Cs1 P1 Zn1 (P-6m2) | r2SCAN | atomic volume: 28 Å³ per atom
BaSr3S4 (P4/mmm) | MS0 | atomic volume: 29 Å³ per atom
C1 I2 Sc2 (R-3m), relaxed from C2/m | r2SCAN+D3(BJ) | atomic volume: 23 Å³ per atom
Na2 Se3 Si1 (Cmc2_1), under biaxial strain of -1% in the (001) plane | r2SCAN | atomic volume: 27 Å³ per atom
Ca4 Ge4 Mg1 Zn3 (Imm2) | PBEsol | atomic volume: 21 Å³ per atom
GeF4 (germanium tetrafluoride) (C2/c), under biaxial strain of +2% in the (010) plane | PET-OMAD-S+D3(BJ) (machine-learned potential) | atomic volume: 15 Å³ per atom [experiment: unstrained GeF4 (I-43m): volume = 16.50 Å³/atom (diffraction)]
BaAg2P2 (I4/mmm) | SOGGA | atomic volume: 20 Å³ per atom
anti-CdI2-type dititanium oxide | HSE06 | atomic volume: 12 Å³ per atom
Pb2MoO5 (dilead molybdate) (I4mm) | PBEsol | atomic volume: 18 Å³ per atom [experiment: Pb2MoO5 (C2/m): volume = 17.19 Å³/atom (293 K, diffraction)]
HgWO4 (mercury tungstate) (I4_1/a) | MACE-MPA-0 (machine-learned potential) | atomic volume: 14 Å³ per atom [experiment: HgWO4 (C2/c): volume = 13.47 Å³/atom (295 K, diffraction)]
Sn3Pb3STe5 (Cm) | r2SCAN | atomic volume: 33 Å³ per atom
Pd2 W3 (I4/mmm) | HSE06 | atomic volume: 15 Å³ per atom
C2 Cr1 Mo3 N2 (P-6m2) | PBEsol | atomic volume: 10 Å³ per atom
Li2SnGeO4 (Cm) | PBEsol | atomic volume: 12 Å³ per atom
Ag3 As1 K3 Sb1 (R3m), P = 3 GPa | PET-OMat-S (machine-learned potential) | atomic volume: 27 Å³ per atom
CH7F5N6O2S (P-1), P = 3 GPa | rVV10 | atomic volume: 9 Å³ per atom [experiment: CH7F5N6O2S (P-1) at ambient pressure: volume = 10.11 Å³/atom (293 K, diffraction)]